Crystal  Space group  Case  Functional  Remark  Result  measured
Ti3VSi8  Cm, monoclinic  -  DFT (LDA)  -  near-Fermi-level density of states (DOS, window half-width ≈ 0.4 eV) 0.388 states/eV per atom  -
monoclinic tungsten diphosphide  -  under uniaxial strain of +2% in the [001] direction  optB88-vdW  -  near-Fermi-level density of states (DOS, window half-width ≈ 0.2 eV) 0.246 states/eV per atom  -
paraelectric LiNbO3  R-3c  +1.5% biaxial strain in the (11-20) plane, other dimensions held  PET-OMat-S (machine-learned potential)  -  elastic strain energy 5.212 meV per atom; average in-plane normal stress (+ tensile, − compressive) 4.903 GPa  -
PbSiS3  R3c, rhombohedral  under uniaxial strain of -2% in the [0001] direction  DFT-PBEsol  -  average Poisson strain 0.424 %  -
Re2Te3S  -  sheet  DFT-PBEsol  -  calculated band gap 0.0 eV  -
GaAl3PAs3  R3m, rhombohedral  +2% isotropic strain within the (0001) plane  GFN1-xTB (tight binding)  -  elastic strain energy 7.036 meV per atom; average in-plane normal stress (+ tensile, − compressive) 2.483 GPa  -
CsRbHfF6  P3m1, trigonal  under uniaxial strain of +1% in the [11-20] direction  DFT-PBE  -  average Poisson strain -0.311 %  -
Sr2TiRuO6  P4/mbm, tetragonal  -2% isotropic strain within the (001) plane  WC  -  near-Fermi-level density of states (DOS, window half-width ≈ 0.4 eV) 0.298 states/eV per atom; spin polarization ratio near the Fermi energy -3.20 %; maximum atom-resolved spin moment 0.786 Bohr magnetons  -
alpha-silicon nitride  -  -  TPSS  doubtful: it includes the strain energy of another functional's geometry  formation energy -1.2 eV per atom  formation enthalpy -828.7 kJ/mol (powder, 298.15 K, fluorine combustion calorimetry)
In5Ga3N8  P-4, tetragonal  +1% isotropic strain within the (001) plane  GFN1-xTB (tight binding)  -  elastic strain energy 1.077 meV per atom; average in-plane normal stress (+ tensile, − compressive) 1.111 GPa  -
Si2GeO6  C222, orthorhombic  -  SevenNet-l3i5 (machine-learned potential)  -  formation energy -2.4 eV per atom  -
Cr2Pd3C  P4332, cubic  -  DFT-PBE  -  volume per atom 13 Å^3/atom  -
YLuB4C4  P4/m, tetragonal  -  AM05  -  near-Fermi-level density of states (DOS, window half-width ≈ 0.2 eV) 0.173 states/eV per atom  -
tetragonal cesium lead iodide  -  +1% isotropic strain within the (001) plane  DFT-PBE  -  average electron effective mass 0.20 mₑ  -
GaAlBi2  P-4m2, tetragonal  under uniaxial strain of +1% in the [001] direction  DFT (LDA)  -  volume per atom 31 Å^3/atom  -
YVSe4  P-6m2, hexagonal  -  DFT (LDA)  doubtful  electronic DOS g(EF) 0.906 states/eV per atom  -